[vdW-DF-C09] BiSbTe3 (R3m, #160) (remark: without LO-TO splitting): ω_max(Γ) = 155 cm^-1; vs observed: BiSbTe3 (alloy, R-3m): highest zone-centre phonon = 155.5 cm⁻¹ (Raman)
[MACE-MPA-0 (machine-learned potential)] HfZrN2 (P4/mmm) (remark: without LO-TO splitting): ω_max(Γ) = 455 cm^-1
[PW91] white tin (Sn) (remark: without LO-TO splitting): ω_max(Γ) = 124 cm^-1; vs observed: highest zone-centre phonon = 125.1 cm⁻¹ (beta-Sn, body-centred tetragonal, 300 K, Raman scattering)
[PBE+D3(BJ)] tetragonal BiOBr, biaxially strained by +2.4% in the (001) plane (remark: without LO-TO splitting): ω_max(Γ) = 428 cm^-1
[r2SCAN+rVV10] La2Si2O7 (Fd-3m, #227), -0.8% uniaxial strain parallel to [001] (remark: without LO-TO splitting): ω_max(Γ) = 685 cm^-1
[PET-MAD-S 1.6 (machine-learned potential)] SnSi5C6 (P3m1, #156) (remark: without LO-TO splitting): ω_max(Γ) = 931 cm^-1
[r2SCAN+rVV10] O1-NiO2, biaxially strained by +1.5% in the (0001) plane (remark: without LO-TO splitting): ω_max(Γ) = 665 cm^-1
[SevenNet-l3i5 (machine-learned potential)] Pb2ZrHfO6 (I4mm, #107) (remark: without LO-TO splitting): ω_max(Γ) = 780 cm^-1
[DFT (PBE)] In2AlGaP3As (Pmm2, #25), pressure: 2 GPa (remark: without LO-TO splitting): ω_max(Γ) = 396 cm^-1
[PET-MAD-S 1.6 (machine-learned potential)] HfNb3N4 (Pmm2, #25) (remark: without LO-TO splitting): ω_max(Γ) = 679 cm^-1
[DFT (PBE)] ordered In0.5Ga0.5Sb (P3m1, #156) (remark: without LO-TO splitting): ω_max(Γ) = 195 cm^-1
[DFT (PBE)] CaMg2Sb2 (P-3m1), +1% uniaxial strain along [11-20], other dimensions held (remark: without LO-TO splitting): ω_max(Γ) = 238 cm^-1
[DFT (r2SCAN)] galena (PbS) (Fm-3m), at 6 GPa (remark: without LO-TO splitting): ω_max(Γ) = 108 cm^-1; vs observed: PbS (Fm-3m) at ambient pressure: highest zone-centre phonon = 65 cm⁻¹ (at 300 K)
[DFT (r2SCAN)] K2TaSbO6 (Fm-3m, #225) (remark: without LO-TO splitting): ω_max(Γ) = 887 cm^-1
[DFT (r2SCAN)] Hf2Cd (I4/mmm, #139) (remark: without LO-TO splitting): ω_max(Γ) = 142 cm^-1
[DFT (r2SCAN)] HfSiC2 (R3m) (remark: without LO-TO splitting): ω_max(Γ) = 789 cm^-1
[DFT (r2SCAN)] PbSe, 2D form, uniaxially strained in-plane by +0.5%, normal to a shortest lattice vector (remark: without LO-TO splitting): ω_max(Γ) = 179 cm^-1
[DFT (PBE)] InBAs2 (P-4m2, #115), biaxially strained by +3% in the (001) plane (remark: without LO-TO splitting): ω_max(Γ) = 540 cm^-1
[vdW-DF2] ordered In0.5Ga0.5N (P-4m2, #115) (remark: without LO-TO splitting): ω_max(Γ) = 535 cm^-1
[DFT (LDA)] GeSe, 2D form, -3% equibiaxial in-plane strain (remark: without LO-TO splitting): ω_max(Γ) = 224 cm^-1
[SevenNet-0 (machine-learned potential)] Al6P3AsSb2 (Pm) (remark: without LO-TO splitting): ω_max(Γ) = 418 cm^-1
[MACE-MPA-0 (machine-learned potential)] InAlGa2As2Bi2 (Pm, #6) (remark: without LO-TO splitting): ω_max(Γ) = 302 cm^-1
[MACE-MPA-0 (machine-learned potential)] TiAlCo6 (P4/mmm, #123) (remark: without LO-TO splitting): ω_max(Γ) = 322 cm^-1
[SevenNet-l3i5+D3(BJ) (machine-learned potential)] ordered InP0.5As0.5 (P-4m2, #115), +1% uniaxial strain parallel to [001] (remark: without LO-TO splitting): ω_max(Γ) = 320 cm^-1
[DFT (r2SCAN)] ordered Ge0.125Si0.875 (Pm, #6), ε = +2.4% along [001], all other strain components zero (remark: without LO-TO splitting): ω_max(Γ) = 498 cm^-1
[PET-OMAD-S (machine-learned potential)] CaF2-type NiSi2, -1.5% uniaxial strain parallel to [001] (remark: without LO-TO splitting): ω_max(Γ) = 336 cm^-1
[DFT (PBEsol)] Tl2Te5 (I4/m, #87) (remark: without LO-TO splitting): ω_max(Γ) = 151 cm^-1
[DFT (LDA)] Cu4In7Sn (P-43m, #215) (remark: without LO-TO splitting): ω_max(Γ) = 194 cm^-1
[PET-OMat-S (machine-learned potential)] AgNa2N (P4/mmm, #123) (remark: without LO-TO splitting): ω_max(Γ) = 592 cm^-1
[r2SCAN+rVV10] ordered Sn0.5Ge0.5O (P4/nmm, #129), +3% biaxial (001) strain at constant perpendicular cell length (remark: without LO-TO splitting): ω_max(Γ) = 525 cm^-1
[DFT (PBEsol)] BiSbSe3, 2D form (remark: without LO-TO splitting): ω_max(Γ) = 201 cm^-1
[SevenNet-l3i5 (machine-learned potential)] antifluorite Li2O, biaxially strained by +2.4% in the (001) plane (remark: without LO-TO splitting): ω_max(Γ) = 502 cm^-1; vs observed: unstrained Li2O (antifluorite, Fm-3m): highest zone-centre phonon = 520 cm⁻¹ (powder, Raman spectroscopy)